DFT results

With r²SCAN, we obtain for MnAgF6 (space group R-3) (on the lattice of ReAgF6) (remark: doubtful; without LO-TO splitting) a top zone-centre optical mode of 577 cm^-1. With GGA-PBEsol, we obtain for LaScNi2Sn2 (space group P-3m1) (at 2 GPa) (remark: without LO-TO splitting) a top zone-centre optical mode of 236 cm^-1. With r²SCAN, we obtain for hexagonal calcium indium germanide (CaInGe) (space group P63/mmc) (remark: without LO-TO splitting) a top zone-centre optical mode of 230 cm^-1. Calculations on orthorhombic Ti5Ru intermetallic (space group Cmmm) (uniaxially strained by +3% along [100], zero transverse strain) with CHGNet 0.3.0 (machine-learned potential) (remark: doubtful: it relaxed to a cell whose proportions differ from the given one's by over 8%; without LO-TO splitting) yield a top zone-centre optical mode of 189 cm^-1. In the lab, CsAuC2 (P4/mmm) shows a highest zone-centre phonon of 1993 cm⁻¹ (powder, Raman). With r²SCAN, we obtain for tetragonal cesium gold carbide (CsAuC2) (space group P4/mmm) (remark: without LO-TO splitting) a top zone-centre optical mode of 2020 cm^-1. Calculations on Mg2Cd3S5 (space group R-3m) (+1% biaxial strain in the (10-10) plane) with r²SCAN (remark: without LO-TO splitting) yield a top zone-centre optical mode of 361 cm^-1. Calculations on Tl3InP2Bi2 (space group C2) with PET-OMAD-S (machine-learned potential) (remark: without LO-TO splitting) yield a top zone-centre optical mode of 290 cm^-1. With GGA-PBEsol, we obtain for Ag2ZnGeS4 (space group I-42m) (remark: without LO-TO splitting) a top zone-centre optical mode of 367 cm^-1. With MACE-MPA-0+D3(BJ) (machine-learned potential), we obtain for orthorhombic ordered Sn0.5Si0.5O2 (space group Pmmm) (remark: without LO-TO splitting) a top zone-centre optical mode of 896 cm^-1. Calculations on orthorhombic ordered ZnS0.75Te0.25 (space group Amm2) with GGA-PBEsol (remark: without LO-TO splitting) yield a top zone-centre optical mode of 307 cm^-1. Calculations on orthorhombic ordered Cd0.75Zn0.25Te (space group Amm2) with PBE0-1/3 (remark: without LO-TO splitting) yield a top zone-centre optical mode of 162 cm^-1. With GGA-PBEsol, we obtain for tetragonal TaCu2 intermetallic (space group I4/mmm) (remark: without LO-TO splitting) a top zone-centre optical mode of 231 cm^-1.